First-principles data

Compound  Space group  System  expt.  Theory  Remark  Calculated VBM–CBM gap [eV]
CsNaZnS2  C2/c  -  -  r²SCAN0  -  4.54
AsTe  Fm-3m, no. 225  [001] axis strained uniaxially by -0.5%  -  HSE  -  0.00
K2TiBr4I2  C2/m, no. 12  at 6 gigapascals  -  WC  -  1.00
inverse perovskite Sr3GeO  Pnma, no. 62  at 6 gigapascals  -  MN12-SX  -  0.62
Cs2Rb2TeSe  Imma, no. 74  -  -  r²SCANh  -  2.77
C12H12Cl4N2Ni  P-1, no. 2  at the lattice parameters of C12H12Cl4N2Pd  -  vdW-DF3-opt2  -  0.61
CsSbN2  Fd-3m, no. 227  at 4 gigapascals  -  GW (G0W0@HSE06)  -  2.59
Y6In3O2  I4/mmm, no. 139  (001) biaxial strain, ε = +2.4%  -  WC  -  0.00
LuAgMo2O8  P-3m1, no. 164  at 20 gigapascals  LuAgMo2O8 (scheelite-type, I41/a) at ambient pressure: band gap 3.08 eV  N12-SX  -  3.74
SeO2  P42/mbc  +4.5% shear strain between [110] and [001]  -  DFT-LDA  -  3.42
FeZn2Al6  P-62m, no. 189  (0001) biaxial strain, ε = -1%  -  rMS-RPBEl  -  0.00
PuZn2  P6/mmm  -  -  rev-vdW-DF2  -  0.00
La3TiO  Pm-3m, no. 221  -  -  HSE  -  0.00
C24H16  P21  at 4 GPa  C24H16 (P21): optical gap 2.21 eV (film, UV-vis absorption onset)  HSE06+D3(BJ)  -  1.06
Sn2ZnCdTe4  P3m1, no. 156  (0001) biaxial strain, ε∥ = +2%, ε⊥ = 0  -  sX-LDA  -  0.45
cadmium sulfide  Cmc2_1, no. 36  -  CdS (P63mc): band gap 2.45 eV (298 K)  GGA-PBEsol  -  1.08
PdNb2S6  C2/m, no. 12  uniaxial ε_[010] = +2%, ε⊥ = 0  -  HSE06+D3(BJ)  doubtful  0.28
Ru6PtNi2  P-3m1  at 6 GPa  -  HSE  -  0.00
niobium trisulfide  Cmcm, no. 63  -  NbS3 (type II, P21/m): band gap 0.38 eV (Peierls gap 2Δ of the charge-density-wave state)  rVV10  -  0.00
Ti3NbMn4  Pmmm, no. 47  +6.75% shear deformation between [010] and [100]  -  revTPSS  -  0.00
NaClF6  R-3m  -  -  GGA-PBEsol  -  3.06
potassium oxopentachloromolybdate(V)  I4mm, no. 107  [100] axis strained uniaxially by -1%  -  revTPSS  -  0.84
Cs3In3As2  R-3m  -  -  DFT-LDA  -  0.00
NaLi2AcP2  P-3m1, no. 164  [0001] axis strained uniaxially by +1.6%  -  HSE  -  1.47